PBEsol predicts that the (11-20) surface of Co3Ge2 (P-6m2) (thickness t = 3.9 Å) has an E_surf of 1.61 J m-2.

MACE-MPA-0 (machine-learned potential) predicts that Fe2CoNi2 (Imm2) has a Debye temperature derived from elastic moduli of 444.1 K.

PBEsol predicts that the neutral O vacancy (V(O)) (site 1 of 3) in Ru4Pb4O13 (I-4m2) (supercell size: 42 atoms, reference: pure elements) has a formation enthalpy of 3.79 eV.

LDA predicts that a two-dimensional structure of GeP (C2/m) (2-layer-thick film) has an electron effective mass of 0.30 m0.

r²SCAN+rVV10 predicts that HfGe2SiO8 (Pm) has a harmonic average of the effective mass of holes over crystal directions of 1.527 m0.

PET-OMat-S (machine-learned potential) gives Ag2CuNiAu4Sn4 (C2/m) a Hill-averaged shear modulus GH of 18.01 GPa, an aggregate Young's modulus Y (VRH) of 50.04 GPa, a frequency of the highest optical mode at Γ in the computed cell of 171.8 cm-1, an excess enthalpy over a mechanical mixture of Cmcm AgCuAu2Sn2 and Cmcm AgNiAu2Sn2 of 2.939 meV/atom, an isotropic Poisson ratio (VRH) of 0.389 and an aggregate compressional wave velocity VP of 2.976 km/s.

PBEsol gives anatase-type ZrO2 a cell length a of 4.000 Å, a cell length c of 10.65 Å, a volumetric mass density of 4.804 g/cc, a mean nearest-neighbour (NN) spacing of 2.066 Å and a shortest interatomic distance d_min of 2.066 Å. Measurements on ZrO2 (phase not stated) find a density of 5.8 g/cm³ (fused material).

SevenNet-l3i5 (machine-learned potential) gives CrB4 (Immm) a volume of 7.4 A^3/atom. In experiments on it, the volume is 7.45 Å³/atom (diffraction).